DFT (LDA) run on ZrN (space group P63/mmc) finished: electronic density of states near the Fermi level (within about 0.2 eV) = 0.231 states/eV per atom
rev-vdW-DF2 run on Sn2TiTe2Se4 (space group C2/m), (001) plane strained biaxially by -2% (remark: doubtful: it relaxed to a cell whose proportions differ from the given one's by over 8%) finished: electronic density of states near the Fermi level (within about 0.2 eV) = 0.628 states/eV per atom, total energy per atom referenced to zero strain = 3.655 meV per atom, average in-plane stress (σxx + σyy)/2 (tensile > 0) = -1.187 GPa
PBEsol+SOC run on CoNi (space group Pmma) finished: electronic density of states near the Fermi level (within about 0.2 eV) = 1.063 states/eV per atom, largest atomic spin magnetic moment = 1.693 μ_B, largest orbital moment magnitude on any atom = 0.073 μ_B [measured: CoNi (alloy, Fm-3m): ordered moment 1.8 μB (for Co, neutron diffuse scattering)]
DFT-HSE06 run on PdTe2 (space group P-3m1) finished: electronic density of states near the Fermi level (within about 0.2 eV) = 0.370 states/eV per atom, mean Fermi velocity ⟨vF⟩ = 6.704 10⁵ m/s
HSEsol run on RuIrCu2Al2 (space group Fmm2) finished: electronic density of states near the Fermi level (within about 0.2 eV) = 0.264 states/eV per atom
SG4 run on V2Nb7 (space group C2/m), 2 GPa finished: electronic density of states near the Fermi level (within about 0.2 eV) = 1.539 states/eV per atom
DFT-r2SCAN run on Sc4RuCo (space group P4/mmm), (001) plane strained biaxially by +1.5%, remaining dimensions unchanged finished: electronic density of states near the Fermi level (within about 0.2 eV) = 0.388 states/eV per atom, spin polarization near the Fermi level = 59.40 %, largest atomic spin magnetic moment = 1.369 μ_B
DFT-HSE06 run on ScInCS (space group P2/m), ε_[001] = +0.5%, uniaxial finished: electronic density of states near the Fermi level (within about 0.2 eV) = 0.073 states/eV per atom